Computed values

AsFe3 [No. 221] | MACE-MPA-0 (machine-learned potential) | G_VRH 37.33 GPa | Young's modulus E in the Hill approximation 101.9 GPa | C11 141.0 GPa | C12 117.3 GPa | C44 76.46 GPa | isotropic Poisson ratio (VRH) 0.364
Nb4V2Mo3 [P-3m1] | PET-OMat-S (machine-learned potential) | G_VRH 32.46 GPa | Young's modulus E in the Hill approximation 92.20 GPa | C11 230.6 GPa | C12 166.3 GPa | C13 176.4 GPa | C33 235.1 GPa
spinel cadmium aluminate, at 4 GPa | CHGNet 0.3.0 (machine-learned potential) | G_VRH 47.09 GPa | Young's modulus E in the Hill approximation 131.0 GPa | C11 228.8 GPa | C12 185.5 GPa | C44 78.69 GPa | isotropic Poisson ratio (VRH) 0.391
BiNaRb2 [No. 194] | PET-MAD-S 1.6 (machine-learned potential) | G_VRH 8.88 GPa | Young's modulus E in the Hill approximation 21.00 GPa | C11 26.47 GPa | C12 5.94 GPa | C13 4.64 GPa | C33 17.93 GPa
CuGaIrMg [No. 119] | PET-MAD-S 1.6 (machine-learned potential) | G_VRH 49.91 GPa | Young's modulus E in the Hill approximation 134.0 GPa | C11 190.9 GPa | C12 100.7 GPa | C13 132.4 GPa | C33 163.0 GPa
LiHF2 [R-3m] | N12 | G_VRH 22.20 GPa | Young's modulus E in the Hill approximation 58.74 GPa | isotropic Poisson ratio (VRH) 0.323
In8NAs4Sb3 [R3m] | PET-OMat-S (machine-learned potential) | G_VRH 13.84 GPa | Young's modulus E in the Hill approximation 37.56 GPa | C11 58.41 GPa | C12 41.09 GPa | C13 27.34 GPa | C33 87.06 GPa
CsMgP [No. 129] | MACE-MPA-0 (machine-learned potential) | G_VRH 15.04 GPa | Young's modulus E in the Hill approximation 37.46 GPa | C11 67.03 GPa | C12 12.35 GPa | C13 14.88 GPa | C33 24.78 GPa
Mg6S2SeTe3 [No. 156] | PET-OMat-S (machine-learned potential) | G_VRH 13.86 GPa | Young's modulus E in the Hill approximation 37.25 GPa | C11 61.91 GPa | C12 29.41 GPa | C13 25.63 GPa | C33 72.20 GPa
AgNb6Pd3 [No. 38] | PET-OMat-S (machine-learned potential) | G_VRH 48.06 GPa | Young's modulus E in the Hill approximation 131.2 GPa | isotropic Poisson ratio (VRH) 0.364 | vL (polycrystal) 4.890 km s⁻¹ | vt (polycrystal) 2.258 km s⁻¹ | Debye temperature from elastic wave velocities 292.6 K
Gd3In5O12 [No. 230] | GGA-PBEsol | G_VRH 53.45 GPa | Young's modulus E in the Hill approximation 141.9 GPa | C11 204.8 GPa | C12 102.7 GPa | C44 55.12 GPa | largest on-site spin moment 6.897 μB
Rh7Co [I4/mmm] | MACE-MPA-0 (machine-learned potential) | G_VRH 146.6 GPa | Young's modulus E in the Hill approximation 373.5 GPa | isotropic Poisson ratio (VRH) 0.274 | vL (polycrystal) 6.373 km s⁻¹ | vt (polycrystal) 3.553 km s⁻¹ | Debye temperature from elastic wave velocities 489.5 K
In6N5As [P31m] | GFN1-xTB (tight binding) | G_VRH 23.00 GPa | Young's modulus E in the Hill approximation 62.21 GPa | C11 102.1 GPa | C12 52.81 GPa | C13 52.12 GPa | C33 115.7 GPa
Ag2Sn [No. 63], on the lattice of Ag2Al | PET-OMAD-S (machine-learned potential) | G_VRH 41.30 GPa | Young's modulus E in the Hill approximation 116.2 GPa | isotropic Poisson ratio (VRH) 0.406 | vL (polycrystal) 4.759 km s⁻¹ | vt (polycrystal) 1.891 km s⁻¹ | Debye temperature from elastic wave velocities 253.0 K
BaO8P2Te [No. 12] | MACE-MPA-0 (machine-learned potential) | G_VRH 23.02 GPa | Young's modulus E in the Hill approximation 60.89 GPa | isotropic Poisson ratio (VRH) 0.323 | vL (polycrystal) 4.680 km s⁻¹ | vt (polycrystal) 2.396 km s⁻¹ | Debye temperature from elastic wave velocities 319.1 K
Ru2Ti3Tl3 [No. 189] | MACE-MPA-0 (machine-learned potential) | G_VRH 43.61 GPa | Young's modulus E in the Hill approximation 116.2 GPa | C11 174.2 GPa | C12 110.2 GPa | C13 64.59 GPa | C33 212.8 GPa
AuCdTi4 [No. 59] | MACE-MPA-0 (machine-learned potential) | G_VRH 40.73 GPa | Young's modulus E in the Hill approximation 109.1 GPa | isotropic Poisson ratio (VRH) 0.339 | vL (polycrystal) 4.612 km s⁻¹ | vt (polycrystal) 2.276 km s⁻¹ | Debye temperature from elastic wave velocities 292.3 K
Ag5Zn3 [No. 65] | MACE-MPA-0 (machine-learned potential) | G_VRH 20.42 GPa | Young's modulus E in the Hill approximation 56.36 GPa | isotropic Poisson ratio (VRH) 0.380 | vL (polycrystal) 3.395 km s⁻¹ | vt (polycrystal) 1.494 km s⁻¹ | Debye temperature from elastic wave velocities 196.5 K
Ca3Li2Mg2P4 [No. 164] | MACE-MPA-0+D3(BJ) (machine-learned potential) | G_VRH 43.93 GPa | Young's modulus E in the Hill approximation 106.5 GPa | C11 128.5 GPa | C12 40.04 GPa | C13 32.39 GPa | C33 94.34 GPa
SnGeS2 [P4/mmm] | GGA-PBEsol | G_VRH 34.67 GPa | Young's modulus E in the Hill approximation 88.56 GPa | C11 109.8 GPa | C12 73.10 GPa | C13 15.02 GPa | C33 169.9 GPa
La2Cu2S5 [P42/m] | MACE-MPA-0 (machine-learned potential) | G_VRH 20.65 GPa | Young's modulus E in the Hill approximation 56.35 GPa | C11 97.88 GPa | C12 56.96 GPa | C13 50.54 GPa | C33 111.4 GPa
Cu3Ni2PtRh2 [No. 8] | PET-OMat-S (machine-learned potential) | G_VRH 76.59 GPa | Young's modulus E in the Hill approximation 202.1 GPa | isotropic Poisson ratio (VRH) 0.319 | vL (polycrystal) 4.997 km s⁻¹ | vt (polycrystal) 2.576 km s⁻¹ | Debye temperature from elastic wave velocities 367.6 K
Ag2CdSe3SiTe [No. 8] | MACE-MPA-0 (machine-learned potential) | G_VRH 12.41 GPa | Young's modulus E in the Hill approximation 33.85 GPa | isotropic Poisson ratio (VRH) 0.364 | vL (polycrystal) 3.296 km s⁻¹ | vt (polycrystal) 1.526 km s⁻¹ | Debye temperature from elastic wave velocities 168.4 K
alpha-cristobalite silicon dioxide [No. 92] | r2SCAN meta-GGA | G_VRH 42.55 GPa | Young's modulus E in the Hill approximation 65.07 GPa | C11 57.93 GPa | C12 4.51 GPa | C13 -8.94 GPa; vs measured: shear modulus 39.1 GPa (low cristobalite), Young's modulus 65.2 GPa (single crystal, Brillouin scattering), C11 59.4 GPa (single crystal, Brillouin scattering), C12 3.8 GPa (Brillouin scattering), C13 -4.4 GPa (Brillouin scattering)